Calculated properties

orthorhombic InB$_3$N$_2$P$_2$ [Amm2, no. 38] | PET-MAD-S 1.6 (machine-learned potential) | ΔE$_f$ 0.0 eV per atom
TaMoSe$_4$, ultrathin sheet | rev-vdW-DF2 | ΔE$_f$ -0.6 eV per atom
orthorhombic MnCrSe$_2$ [Imm2, no. 44] | MACE-MPA-0 (machine-learned potential) | ΔE$_f$ -0.3 eV per atom
rhombohedral TiPbO$_3$ [R3m, no. 160] | MACE-MPA-0 (machine-learned potential) | ΔE$_f$ -2.5 eV per atom [measured: TiPbO3 (P4mm): formation enthalpy = -1194 kJ/mol (298 K, Kubaschewski's thermochemical tables)]
monoclinic ordered Ta$_{0.75}$Nb$_{0.25}$O$_2$ [P2/m, no. 10] | PW91 (remark: doubtful: it includes the strain energy of another functional's geometry) | ΔE$_f$ -2.6 eV per atom
Mg6Zn2AlN [P4/mmm] | PET-OMat-S (machine-learned potential) | ΔE$_f$ 0.2 eV per atom
zircon-type BTaO$_4$ | SevenNet-l3i5 (machine-learned potential) | ΔE$_f$ -2.7 eV per atom
orthorhombic ordered Sn$_{0.5}$Ge$_{0.5}$O$_2$ [Cmmm, no. 65] | revPBE | ΔE$_f$ -1.3 eV per atom
InBr3, sheet | GGA-PBE | ΔE$_f$ -1.0 eV per atom
trigonal GeBi$_3$SbSe$_7$ [P3m1, no. 156] | r²SCAN+rVV10 | ΔE$_f$ -0.4 eV per atom
BaCaHf2O6 [P4/mmm] | GGA-PBEsol | ΔE$_f$ -3.3 eV per atom
Cd2Zn6S7Se [P3m1] | GGA-PBEsol | ΔE$_f$ -0.7 eV per atom